DFT results

Q: What does HSE06 give for rock-salt lead telluride [Fm-3m, cubic] (under uniaxial strain of +2.4% in the [111] direction)?
A: The frequency of the lowest Γ-point optical mode (negative values denote imaginary frequencies) is -26.39 cm-1.

Task: estimate the PBEsol result for Ga2MgSiN4 [I-42m, tetragonal] (ε_biax = -3% in the (001) plane).
Answer: frequency of the lowest Γ-point optical mode (negative values denote imaginary frequencies) 208.6 cm-1, mean κ_lat (T = 300 K) 91.42 W m-1 K-1, basal-plane (⊥ c) lattice thermal conductivity at T = 300 K 93.80 W m-1 K-1, lattice thermal conductivity parallel to c (300 K) 86.68 W m-1 K-1 and directionally averaged lattice thermal conductivity at 300 K without isotope scattering 98.22 W m-1 K-1

Task: estimate the PBEsol result for Ta3TiCN3 [Pm].
Answer: frequency of the lowest Γ-point optical mode (negative values denote imaginary frequencies) 134.6 cm-1, λ 0.437 and average distance an electron travels between collisions at 300 K 4.101 nm

Q: What does HSE06 give for La2AgIn3 [P3m1] (at 3 GPa)?
A: The frequency of the lowest Γ-point optical mode (negative values denote imaginary frequencies) is 81.56 cm-1.

Task: estimate the HSE06 result for GaZn2AuLa [I-4m2, tetragonal].
Answer: frequency of the lowest Γ-point optical mode (negative values denote imaginary frequencies) 39.23 cm-1

Q: What does r2SCAN give for yttrium oxyorthogermanate (Y2GeO5) [Cmc2_1, orthorhombic] (ε_biax = +2% in the (001) plane)?
A: The frequency of the lowest Γ-point optical mode (negative values denote imaginary frequencies) is 86.72 cm-1, the mean high-frequency relative permittivity is 3.692 and the direction-averaged n(0) is 1.921.
Experimentally, unstrained Y2GeO5 (phase not stated) has a refractive index of 1.848.

Q: What does PBEsol give for InSc6YN8 [Cmmm, orthorhombic]?
A: The frequency of the lowest Γ-point optical mode (negative values denote imaginary frequencies) is 130.1 cm-1, the mean κ_lat (T = 300 K) is 10.29 W m-1 K-1 and the directionally averaged lattice thermal conductivity at 300 K without isotope scattering is 10.29 W m-1 K-1.

Q: What does PET-MAD-S 1.6 (machine-learned potential) give for Cd3MgSeTe3 [P3m1, trigonal] (under uniaxial strain of +0.75% in the [11-20] direction)?
A: The frequency of the lowest Γ-point optical mode (negative values denote imaginary frequencies) is 21.21 cm-1.

Task: estimate the HSE06 result for ZnHg2Cd2S5 [R3m, rhombohedral].
Answer: frequency of the lowest Γ-point optical mode (negative values denote imaginary frequencies) 24.00 cm-1

Q: What does HSEsol give for Ag2Y2Te [P-6m2, hexagonal]?
A: The frequency of the lowest Γ-point optical mode (negative values denote imaginary frequencies) is 44.02 cm-1.

Q: What does rev-vdW-DF2 give for CdI2-type tin diselenide (under uniaxial strain of -1% in the [0001] direction)?
A: The frequency of the lowest Γ-point optical mode (negative values denote imaginary frequencies) is 121.5 cm-1, the mean κ_lat (T = 300 K) is 4.727 W m-1 K-1, the basal-plane (⊥ c) lattice thermal conductivity at T = 300 K is 6.457 W m-1 K-1, the lattice thermal conductivity parallel to c (300 K) is 1.268 W m-1 K-1 and the directionally averaged lattice thermal conductivity at 300 K without isotope scattering is 4.797 W m-1 K-1.
When unstrained SnSe2 (P-3m1) is measured, the thermal conductivity is 0.9 W/(m K) (single crystal, along c, 300 K, laser flash) and the thermal conductivity is 6.9 W/(m K) (single crystal, in the basal plane, 300 K, laser flash).

Task: estimate the rVV10 result for monoclinic nitrogen dioxide [P2_1/c, monoclinic] (under 4 GPa pressure).
Answer: frequency of the lowest Γ-point optical mode (negative values denote imaginary frequencies) 64.18 cm-1